Formula  Space group  System  Method  Remark  Result  expt.
Co2AgCu4  C2/m  -  EAM (force field)  -  volume 13 Å³/atom  -
cubic K2SiF6  No. 225  -  GGA-PBE  -  volume 16 Å³/atom  volume 14.99 Å³/atom (diffraction)
cubic MgO  No. 225  (001)-oriented surface, film 8.4 angstroms in thickness  GGA-PBEsol  -  mean nearest-neighbor separation 2.099 Å; height difference between the highest and lowest nuclei in the film 6.375 Å; shortest nearest-neighbor distance 2.090 Å  -
rhombohedral ZrNbCN  No. 160  B replacing C, 14.3% B-doped  GGA-PBEsol  -  unit-cell edge length a 3.191 Å; c-axis lattice parameter 15.72 Å; doped-site bond distance d_avg, averaged over the 6 nearest neighbours 2.269 Å; ΔV_atom/V_atom 0.676 %  -
tetragonal CsGaRe2O6  No. 123  Nb replacing Re, 1 out of 6  GGA-PBEsol  -  unit-cell edge length a 5.915 Å; c-axis lattice parameter 3.801 Å; doped-site bond distance d_avg, averaged over the 6 nearest neighbours 2.054 Å; ΔV_atom/V_atom 0.648 %  -
Hf3SeS5  P31m  -  rev-vdW-DF2  -  heat of formation -1.7 eV atom⁻¹  -
trigonal ordered Ga0.25Al0.75N  No. 156  neutral interstitial Al, 32-atom cell, μi = μi(pure element)  SevenNet-0 (machine-learned potential)  -  E_f 5.5 eV  -
ScGaAl2P4  P4/mmm  (110) surface, 5.2 Å film  WC  -  WF 4.7 eV  -
hexagonal MoNbN2  No. 187  neutral Mo vacancy, 36-atom cell, μi = μi(pure element)  GGA-PBE  -  E_f -1.7 eV  -
Li2CaGeO4  I-42m  (100) surface, 7.7 Å film  GGA-PBE  -  EA 3.6 eV  -
trigonal MgSnN2  No. 156  (11-20)-oriented surface, film 3.5 angstroms in thickness  HSE03  -  EA 4.1 eV  -
monoclinic Al8Te3Se3S2  No. 6  -  r2SCAN+D3(BJ)  -  density 3.535 g/cm3; mean nearest-neighbor separation 2.460 Å; unit-cell edge length a 6.608 Å; unit-cell parameter b 3.826 Å; c-axis lattice parameter 16.72 Å; conventional-cell β 90.79 degrees  -
monoclinic AlInB4N6  No. 8  -  GGA-PBE  -  average bond length from Al to its 3 closest atoms 1.811 Å; average bond length from In to its 3 closest atoms 2.192 Å  -
Cd2Hg2ZnS5  Imm2  (100) surface, 4.1 Å film  revPBE+D3  -  ionization potential 5.7 eV  -
Sr2NiWO6  I4/m  (100) surface, 11.2 Å film  CHGNet 0.3.0+D3(BJ) (machine-learned potential)  not the ground state  surface formation energy 1.4 J/m2  -
hexagonal Mg2Pd3O8  No. 186  neutral Mg vacancy (6-fold site), 26-atom cell, μi = μi(pure element)  SCAN  doubtful: it includes the strain energy of another functional's geometry  E_f 8.7 eV  -
cubic Be4TeO7  No. 216  Ga replacing Be, 1 out of 16  GGA-PBE  doubtful  substitution energy 3.1 eV  -
B2 RbCl  -  (110)-oriented surface, film 11.0 angstroms in thickness  PET-OMat-S+D3(BJ) (machine-learned potential)  -  surface formation energy 0.3 J/m2  -
wurtzite GaP  -  (10-10)-oriented surface, film 13.5 angstroms in thickness  PBE+D3(BJ)  -  EA 3.9 eV  GaP (F-43m): electron affinity 4 eV (300 K)
beta-Sn  -  (100)-oriented surface, film 11.7 angstroms in thickness  optB86b-vdW  -  density of states within about 0.2 eV of the Fermi energy 0.516 states/eV per atom  -
tetragonal PbGe3  No. 115  -  GGA-PBE  -  unit-cell edge length a 4.290 Å; c-axis lattice parameter 6.189 Å  -
GeSi7  P3m1  Sb substituting for Ge, 1 in 4  LDA  doubtful: it includes the strain energy of another functional's geometry  substitution energy 0.9 eV  -
rhombohedral ordered Ge0.5Si0.5C  No. 160  (11-20)-oriented surface, film 6.4 angstroms in thickness  GGA-PBE  -  mean nearest-neighbor separation 1.703 Å; height difference between the highest and lowest nuclei in the film 5.222 Å; shortest nearest-neighbor distance 1.337 Å  -
monoclinic CuP2  No. 14  -  r²SCAN  -  volume 16 Å³/atom  volume 16.14 Å³/atom (diffraction)
tetragonal K3Ta2NbO9  No. 123  neutral K vacancy (site 2 of 2), 30-atom cell, μi = μi(pure element)  GGA-PBEsol  -  E_f 4.5 eV  -
W2SSe3  P21/m  -  PBE+D3(BJ)  -  unit-cell edge length a 5.623 Å; unit-cell parameter b 3.248 Å; c-axis lattice parameter 12.68 Å; density 9.128 g/cm3; mean nearest-neighbor separation 2.472 Å; conventional-cell β 90.44 degrees  -
hexagonal LiCuS  No. 194  (11-20)-oriented surface, film 3.9 angstroms in thickness  r2SCAN+D3(BJ)  -  EA 1.5 eV  -
SiGe  C2/c  neutral Ge-on-Si antisite, 64-atom cell, Si-rich  GGA-PBEsol  -  E_f 0.0 eV  -
rhombohedral ordered InP0.75As0.25  No. 160  Ga replacing In (site 4 of 4), 1 out of 16  r²SCAN  -  substitution energy 0.0 eV  -
trigonal NbTiN2  No. 164  (10-10)-oriented surface, film 5.0 angstroms in thickness  AM05  -  WF 3.6 eV  -
monoclinic CdBiS2Br  No. 12  (100)-oriented surface, film 19.9 angstroms in thickness  GGA-PBEsol  -  calculated lowest direct band-gap energy E_dir 0.823 eV  -
alpha-RbC2N3  -  neutral Rb vacancy, 24-atom cell, μi = μi(pure element)  GGA-PBEsol  -  E_f 4.7 eV  -